Computed values

Fe3Pt8 [C2/m, #12]; DFT-r2SCAN; longitudinal wave speed c_L in a polycrystal 4.409 km s⁻¹; aggregate shear-wave velocity V_S 2.125 km s⁻¹; Θ_D (elastic) 290.7 K
Mg5Au3 [Cmmm, #65]; PET-MAD-S 1.6 (machine-learned potential); average volume per atom 18 Å³ per atom
BaVI4 [P2/m, #10], up-up-down spin configuration; r2SCAN+D3(BJ); maximum local spin moment 2.566 Bohr magnetons; energy relative to the ferromagnetically initialized solution -0.390 meV per V atom
MgSc2SiSe6 [R-3, #148]; DFT-r2SCAN; average volume per atom 23 Å³ per atom
COTe [R3m, #160]; rVV10; theoretical lowest direct band-gap energy E_dir 2.699 eV
Ru2Pt7 [P-31m]; MACE-MPA-0 (machine-learned potential); average volume per atom 15 Å³ per atom
Zr2TiWN4 [C2/m, #12], -1.5% biaxial strain parallel to (100), zero out-of-plane strain; DFT-r2SCAN (remark: doubtful); E_strained − E_unstrained 10.84 meV per atom
Rh7Zn [Fm-3m, #225]; PET-OMat-S (machine-learned potential); longitudinal wave speed c_L in a polycrystal 5.753 km s⁻¹; aggregate shear-wave velocity V_S 3.198 km s⁻¹; Θ_D (elastic) 440.0 K
MgMnRu4Ga2 [P4/mmm]; PET-OMat-S (machine-learned potential); formation enthalpy -0.2 eV atom⁻¹
C6H10N4O [P-1], at 0.5 GPa; rVV10; average volume per atom 10 Å³ per atom; vs measured: C6H10N4O (P-1) at ambient pressure: volume 10.34 Å³/atom (123 K, diffraction)
Cd7STe6 [R3m], +1% biaxial strain in the (0001) plane; DFT-HSE06; average volume per atom 34 Å³ per atom
CoAg7 [I4/mmm, #139]; DFT-PBEsol; lattice constant a 5.662 Å; c 7.987 Å; density 10.56 g/cc; mean nearest-neighbour (NN) spacing 2.827 Å